TiWMoReS$_8$ [Pmm2]
functional: PBE+D3(BJ)
density: 6.157 g/cm³
mean distance to the nearest neighbour: 2.391 Å
lattice constant a: 3.158 Å
lattice constant b: 11.94 Å
lattice constant c: 5.510 Å
mean distance from W to its 6 nearest neighbours: 2.406 Å

Cs$_4$Tl$_3$InI$_8$ [P$\bar{3}$m1]
functional: PBE
density: 4.512 g/cm³
mean distance to the nearest neighbour: 3.675 Å
lattice constant a: 10.36 Å
lattice constant c: 9.002 Å
mean distance from Tl to its 6 nearest neighbours: 3.615 Å
mean distance from In to its 6 nearest neighbours: 3.602 Å

Cu2AgTaSe4 [P-42m]
functional: PBEsol
density: 6.375 g/cm³
mean distance to the nearest neighbour: 2.444 Å
lattice constant a: 5.635 Å
lattice constant c: 6.004 Å
mean distance from Cu to its 4 nearest neighbours: 2.414 Å
mean distance from Ag to its 4 nearest neighbours: 2.618 Å

ordered InAl$_{0.5}$Ga$_{2.5}$NAs$_3$ [Cm]
functional: PBE
density: 5.241 g/cm³
mean distance to the nearest neighbour: 2.245 Å
lattice constant a: 11.06 Å
lattice constant b: 7.917 Å
lattice constant c: 7.836 Å
β of the conventional cell: 90.08 °

ZrCl$_4$ [P2/c]
functional: r2SCAN+D3(BJ)
density: 2.837 g/cm³
lattice constant a: 6.311 Å
lattice constant b: 7.351 Å
lattice constant c: 6.220 Å
β of the conventional cell: 109.1 °
mean distance from Zr to its 6 nearest neighbours: 2.498 Å
measured: density 2.8 g/cm³ (298 K), a = 6.361, b = 7.407, c = 6.256 Å (X-ray diffraction, on the paper's own axes)

SrCaHfGeO6 [F-43m]
functional: PBEsol
density: 6.566 g/cm³
mean distance to the nearest neighbour: 2.075 Å
lattice constant a: 7.831 Å
mean distance from Sr to its 12 nearest neighbours: 2.770 Å
mean distance from Ca to its 12 nearest neighbours: 2.770 Å

ordered NaTa$_{0.5}$Nb$_{0.5}$O$_3$ [P4/mmm]
functional: LDA
density: 5.742 g/cm³
mean distance to the nearest neighbour: 2.121 Å
mean distance from Ta to its 6 nearest neighbours: 1.960 Å
mean distance from Nb to its 6 nearest neighbours: 1.958 Å

NbNO [C2/m]
functional: PBE
density: 4.959 g/cm³
mean distance to the nearest neighbour: 1.930 Å
lattice constant a: 13.14 Å
lattice constant b: 3.873 Å
lattice constant c: 6.796 Å
β of the conventional cell: 107.8 °

MgCdAl2Ga2O8 [Imm2]
functional: PBEsol
density: 5.159 g/cm³
mean distance to the nearest neighbour: 1.956 Å
lattice constant a: 5.867 Å
lattice constant b: 5.981 Å
lattice constant c: 8.404 Å
mean distance from Ga to its 6 nearest neighbours: 2.006 Å

ordered Hf$_{0.5}$Zr$_{0.5}$Mn$_2$ [P6$_3$mc]
functional: PBEsol
density: 9.926 g/cm³
mean distance to the nearest neighbour: 2.543 Å
lattice constant a: 4.844 Å
lattice constant c: 8.059 Å
mean distance from Zr to its 16 nearest neighbours: 2.887 Å
mean distance from Hf to its 16 nearest neighbours: 2.887 Å

ordered NbAs$_{0.625}$P$_{0.375}$ [P1]
functional: PBE
density: 7.369 g/cm³
mean distance to the nearest neighbour: 2.578 Å
lattice constant a: 6.296 Å
lattice constant b: 6.841 Å
lattice constant c: 6.861 Å
mean distance from P to its 6 nearest neighbours: 2.580 Å

SiGe3O8 [C2]
functional: PBEsol
density: 3.512 g/cm³
mean distance to the nearest neighbour: 1.700 Å
lattice constant a: 7.066 Å
lattice constant b: 7.058 Å
lattice constant c: 7.091 Å
β of the conventional cell: 90.05 °

ordered Mg$_{0.25}$Zn$_{0.75}$O [Pm$\bar{3}$m]
functional: PBE
density: 5.886 g/cm³
mean distance to the nearest neighbour: 2.157 Å
lattice constant a: 4.313 Å
mean distance from Mg to its 6 nearest neighbours: 2.157 Å
mean distance from Zn to its 6 nearest neighbours: 2.157 Å

NbSeS [P$\bar{1}$]
functional: PBE+D3(BJ)
density: 5.697 g/cm³
mean distance to the nearest neighbour: 2.505 Å
mean distance from Nb to its 6 nearest neighbours: 2.531 Å

ordered Al$_{0.5}$In$_{0.3}$Ga$_{0.2}$As [Pm]
functional: r2SCAN
density: 4.656 g/cm³
mean distance to the nearest neighbour: 2.476 Å
lattice constant a: 7.098 Å
lattice constant b: 4.108 Å
lattice constant c: 16.90 Å
β of the conventional cell: 98.02 °

ordered Al$_{0.5}$Ga$_{0.5}$P$_{0.75}$As$_{0.25}$ [Amm2]
functional: PBEsol
density: 3.590 g/cm³
mean distance to the nearest neighbour: 2.373 Å
lattice constant a: 3.897 Å
lattice constant b: 7.792 Å
lattice constant c: 11.01 Å
mean distance from Al to its 4 nearest neighbours: 2.386 Å

ordered Ge$_{0.5}$Sn$_2$Si$_{0.5}$N$_4$ [Pm]
functional: PBEsol
density: 5.531 g/cm³
mean distance to the nearest neighbour: 1.893 Å
lattice constant a: 8.485 Å
lattice constant b: 3.270 Å
lattice constant c: 8.527 Å
β of the conventional cell: 119.3 °

PbSiSn$_2$ [Cm]
functional: PBEsol
density: 6.118 g/cm³
mean distance to the nearest neighbour: 2.678 Å
lattice constant a: 14.88 Å
lattice constant b: 4.473 Å
lattice constant c: 7.824 Å
β of the conventional cell: 99.68 °

LaYO$_2$I$_2$ [Imma]
functional: PBE+D3(BJ)
density: 5.766 g/cm³
mean distance to the nearest neighbour: 2.643 Å
lattice constant a: 5.693 Å
lattice constant b: 5.708 Å
lattice constant c: 18.21 Å
mean distance from La to its 4 nearest neighbours: 2.391 Å

PdPtGeSi [Pmn2$_1$]
functional: PBEsol
density: 10.88 g/cm³
mean distance to the nearest neighbour: 2.464 Å
lattice constant a: 3.576 Å
lattice constant b: 5.659 Å
lattice constant c: 6.068 Å
mean distance from Pt to its 10 nearest neighbours: 2.690 Å

Cd2HgZnS2Se2 [Aem2]
functional: r2SCAN
density: 5.768 g/cm³
mean distance to the nearest neighbour: 2.488 Å
lattice constant a: 8.382 Å
lattice constant b: 8.270 Å
lattice constant c: 11.84 Å
mean distance from Cd to its 4 nearest neighbours: 2.594 Å

Hf$_2$NiPtGe$_2$ [P$\bar{4}$m2]
functional: PBEsol
density: 11.86 g/cm³
mean distance to the nearest neighbour: 2.568 Å
lattice constant a: 4.196 Å
lattice constant c: 18.04 Å
mean distance from Hf to its 4 nearest neighbours: 2.582 Å

Ga$_{10}$AlSbP$_{12}$ [P1]
functional: PBEsol
density: 4.087 g/cm³
mean distance to the nearest neighbour: 2.353 Å
lattice constant a: 6.729 Å
lattice constant b: 7.675 Å
lattice constant c: 10.43 Å
mean distance from Al to its 4 nearest neighbours: 2.372 Å

BAl$_3$N$_4$ [Pm]
functional: PBEsol
density: 3.301 g/cm³
mean distance to the nearest neighbour: 1.745 Å
lattice constant a: 5.204 Å
lattice constant b: 2.987 Å
lattice constant c: 9.563 Å
β of the conventional cell: 90.19 °